First-principles data

Task: estimate the HSE06 result for SnNiAu2 (No. 123) (remark: doubtful).
Answer: mean Fermi velocity 7.995 10⁵ m/s

Q: What does rev-vdW-DF2 give for InB4P3N2 (No. 160)?
A: The volume is 11.3 Å³/atom.

Q: What does PBEsol give for Cs2ReF6 (P-3m1)?
A: The largest spin moment on one atom is 2.456 μB.

Q: What does r2SCAN give for Ni3NbGe2 (No. 194)?
A: The density of states within about 0.4 eV of the Fermi level is 0.615 states/eV per atom.

Q: What does vdW-DF-C09 give for PbLi8 (No. 139) (remark: without LO-TO splitting)?
A: The highest zone-center phonon is 337 cm-1.

Task: estimate the PBEsol result for Hf6Ga2C (P4/mmm) (remark: doubtful: two programs disagree under PBEsol).
Answer: extinction coefficient at 589 nm 2.688

Q: What does LDA give for Ga5Al3Se7S (P3m1) (at 1 GPa)?
A: The electron effective mass is 0.20 m_e.

Task: estimate the r2SCAN result for beta-magnesium molybdate (-2.25% biaxial strain in the (001) plane, other dimensions held).
Answer: energy relative to the unstrained cell 10.84 meV/atom and mean in-plane stress, positive in tension -5.623 GPa

Task: estimate the G0W0+BSE result for AuLiF2 (No. 166).
Answer: binding energy of the lowest direct exciton 0.815 eV, energy of the lowest bright exciton 3.514 eV and refractive index at 589 nm with excitons 2.563

Task: estimate the r2SCAN result for In2HgPt3 (No. 123) (+4.5% biaxial strain in the (001) plane).
Answer: strain normal to the (001) plane -8.070 %

Q: What does r2SCAN give for chalcopyrite copper gallium sulfide (No. 122)?
A: The electron effective mass is 0.17 m_e.
Experimentally, it has an electron mass of 0.13 m_e (phase-shift-difference).

Q: What does r²SCAN0 give for C8H4Cr2Te8P2 (Cmce)?
A: The computed band gap is 1.89 eV.

Q: What does PBEsol give for cubic rubidium cadmium chloride (No. 221)?
A: The bulk modulus is 36 GPa.

Q: What does SevenNet-0 (machine-learned potential) give for Al5GaCo6 (No. 65)?
A: The shear modulus (Hill average) is 72.64 GPa, the Young's modulus (Hill average) is 193.1 GPa, the Poisson's ratio (Hill average) is 0.329, the longitudinal speed of sound in a polycrystal is 6.572 km/s, the transverse speed of sound in a polycrystal is 3.315 km/s and the elastic Debye temperature is 487.6 K.

Q: What does PBEsol give for V2CdO4 (No. 63) (remark: not the ground state; doubtful)?
A: The spin polarisation near the Fermi level is 18.64 % and the largest spin moment on one atom is 0.388 μB.
Experiment gives V2CdO4 (I41/amd) an ordered moment of 1.19 μB (powder, for V).

Q: What does HSE06 give for SrY2F8 (P4/mmm)?
A: The formation energy is -4.24 eV/atom.